Computed values

monoclinic AgNCO (P2<sub>1</sub>/m), (001) in-plane biaxial strain of -1%; HISS; calculated direct band gap 5.354 eV
tetragonal In<sub>2</sub>Al<sub>3</sub>As<sub>5</sub> (I-4m2), under 4 GPa; r2SCANh; calculated direct band gap 2.151 eV
tetragonal CsZnTlF<sub>4</sub> (I4mm), +3% uniaxial deformation along [001], cell otherwise fixed; HISS+SOC; calculated direct band gap 5.780 eV
orthorhombic Rb<sub>4</sub>HCl<sub>3</sub> (Cmmm); DFT (r2SCAN); calculated direct band gap 4.309 eV
rhombohedral Sn<sub>2</sub>Ge<sub>3</sub>S<sub>2</sub>Se<sub>3</sub> (R3m), -0.75% [0001] uniaxial strain; HSEsol; calculated direct band gap 0.400 eV
rhombohedral Cd<sub>2</sub>Mg<sub>3</sub>S<sub>2</sub>Te<sub>3</sub> (R3m), (0001) in-plane biaxial strain of -1%; hybrid DFT (HSE06); calculated direct band gap 1.448 eV; total energy per atom referenced to zero strain 1.475 meV atom⁻¹; ⟨σ<sub>∥</sub>⟩ (tension positive) -0.794 GPa
trigonal Y<sub>3</sub>Sc<sub>2</sub>GaN<sub>6</sub> (P3m1), using the Y<sub>3</sub>Sc<sub>2</sub>InN<sub>6</sub> cell parameters; hybrid DFT (HSE06); calculated direct band gap 2.001 eV
perovskite LaLuO<sub>3</sub>; HSEsol; calculated direct band gap 6.378 eV; vs measured: optical gap 5.6 eV (at an unstated temperature, on a single crystal)
monoclinic Mg<sub>2</sub>S<sub>3</sub>O (P2<sub>1</sub>); DFT-LDA; calculated direct band gap 1.762 eV
ScNaTe2 (P-421m), on the lattice of ScAgTe2; DD-r2SCANH; calculated direct band gap 1.339 eV
CdZn4S3Se2 (R3m); vdW-DF2; calculated direct band gap 0.645 eV
Cs2PbBr2At2 (I4/mmm), at 1.5 GPa; DFT-LDA; calculated direct band gap 1.637 eV
HfZrS3Se (Cm); HSE06+D3(BJ); calculated direct band gap 1.268 eV; harmonic mean of the directional hole effective masses 0.508 m₀
monoclinic AuTlBr<sub>4</sub> (C2/m), (010) in-plane biaxial strain of -2.25%; CAM-B3LYP; calculated direct band gap 4.208 eV
tetragonal Mg<sub>2</sub>SnSiN<sub>4</sub> (I-42m), under 8 GPa; DD-RSH-CAM; calculated direct band gap 4.211 eV
tetragonal CdSe (P4<sub>2</sub>/mnm); SCAN; calculated direct band gap 1.092 eV; vs measured: CdSe (P63mc): band gap 1.8 eV (295 K)
Na2SnGeBr6 (R3); DFT (r2SCAN) (remark: doubtful: the cell's symmetry or starting geometry may have kept it from a lower structure); calculated direct band gap 2.004 eV
tetragonal Li<sub>3</sub>SbSe<sub>4</sub> (I-42m); DFT (r2SCAN); calculated direct band gap 1.918 eV
hexagonal SrHOI (P6<sub>3</sub>mc), under 1.5 GPa; DFT (r2SCAN); calculated direct band gap 4.291 eV
trigonal Zn<sub>8</sub>SeTe<sub>7</sub> (P3m1); GW (G0W0@r2SCAN); calculated direct band gap 1.863 eV
tetragonal Ba<sub>2</sub>HfZrO<sub>6</sub> (P4/mmm), -2.4% biaxial (001) strain at constant perpendicular cell length; DFT (r2SCAN); calculated direct band gap 3.994 eV
rock-salt BaO; DD-r2SCANH; calculated direct band gap 4.171 eV; vs measured: smallest direct gap 3.98 eV (NaCl type, single crystal, 2 K, direct gap at X point)
trigonal ScInN<sub>2</sub> (P3m1); rSCAN; calculated direct band gap 1.795 eV
BeZn3Te4 (I-42m), -1% biaxial strain in the (001) plane; r2SCAN+D3(BJ); calculated direct band gap 2.350 eV
tetragonal LaSi<sub>2</sub>TaO<sub>8</sub> (I-4); DFT (PBEsol); calculated direct band gap 3.248 eV
tetragonal CdZn<sub>3</sub>Se<sub>4</sub> (P-4m2); hybrid DFT (HSE06); calculated direct band gap 2.007 eV; vs measured: CdZn3Se4 (alloy, F-43m): band gap 2.46 eV (film, 15 K, photoluminescence)
LiNbO3-type LiTaO<sub>3</sub>, +4.5% biaxial (0001) strain at constant perpendicular cell length; hybrid DFT (HSE06); calculated direct band gap 5.093 eV; vs measured: unstrained LiTaO3 (R3c): smallest direct gap 4.9 eV (298 K)
monoclinic SnGe<sub>3</sub>S<sub>4</sub> (Pm), (001) in-plane biaxial strain of -2.4%; GW (G0W0@HSE06); calculated direct band gap 1.385 eV; vs measured: Ge0.75Sn0.25S (Pnma): smallest direct gap 1.43 eV (nanostructure, diffuse reflectance)
pyrochlore Lu<sub>2</sub>Hf<sub>2</sub>O<sub>7</sub>; DD-RSH-CAM; calculated direct band gap 5.612 eV
hexagonal GaBr<sub>2</sub>I (P6<sub>3</sub>/mmc); MVS; calculated direct band gap 1.562 eV
rhombohedral Au<sub>2</sub>SnGeBr<sub>6</sub> (R-3); hybrid DFT (HSE06); calculated direct band gap 1.869 eV
chalcopyrite AgAlTe<sub>2</sub>, +1.6% uniaxial deformation along [110], cell otherwise fixed; HLE16; calculated direct band gap 1.829 eV; vs measured: unstrained AgAlTe2 (chalcopyrite, I-42d): band gap 2.27 eV (direct)